orthorhombic Na2W2O7 [Cmce] / r²SCAN / atomic volume 14.3 A^3/atom; vs expt.: volume 14.36 Å³/atom (diffraction)
tetragonal CsAlTe2 [I4/mcm] / HSE06+D3 / atomic volume 34.4 A^3/atom
tetragonal K2MgSiTe2S2 [P-421m] / r²SCAN / atomic volume 28.7 A^3/atom
tetragonal RhIrCu2 [P4mm] / r²SCAN / atomic volume 12.8 A^3/atom
hexagonal TiNiSi [P-62m] / r²SCAN / atomic volume 12.9 A^3/atom; vs expt.: TiNiSi (Pnma): volume 13.19 Å³/atom (diffraction)
orthorhombic LaPS [Pnma] / r2SCAN+rVV10 / atomic volume 23.1 A^3/atom
orthorhombic SrV2O(PO4)2 [Pnma] / r2SCAN+U / atomic volume 12.6 A^3/atom; vs expt.: volume 12.43 Å³/atom (diffraction)
orthorhombic KTmZrSe4 [Pnma] / r2SCAN+rVV10 / atomic volume 26.4 A^3/atom
Mg3In6Te8 [P-3m1] / r2SCAN+rVV10 / atomic volume 29.6 A^3/atom
orthorhombic Lu2Mg2O5 [Cmcm] / r²SCAN / atomic volume 11.4 A^3/atom
monoclinic Cd16Zn15InNTe31 [Cm] / HSEsol / atomic volume 30.3 A^3/atom
tetragonal IrZn2 [I4/mmm] / r²SCAN / atomic volume 13.6 A^3/atom
monoclinic LuHfTaN4 [P21] / r²SCAN / atomic volume 12.0 A^3/atom
La5Nd3O12 [P3m1] / HSE / atomic volume 16.0 A^3/atom
monoclinic BaAl2C2 [P21/m] / r²SCAN / atomic volume 16.3 A^3/atom
tetragonal Ni3Cd2Al2 [I4/mmm] / r²SCAN / atomic volume 13.9 A^3/atom